First-principles data

According to DFT (r2SCAN), PN$_{2}$H in P1, #1 has a static relative permittivity of 4.2.
At the r2SCAN+rVV10 level, kyawthuite (BiSbO4) in C2/c shows a static relative permittivity of 20.5. In experiments on it, the static permittivity is 19.3 (powder, microwave dielectric measurement).
According to hybrid DFT (HSE06), CsLuBiF$_{7}$ in Cmcm, #63 has a static relative permittivity of 10.6.
At the PBEsol+U level, LaCoO$_{3}$ in P-1, #2 shows a static relative permittivity of 29.1.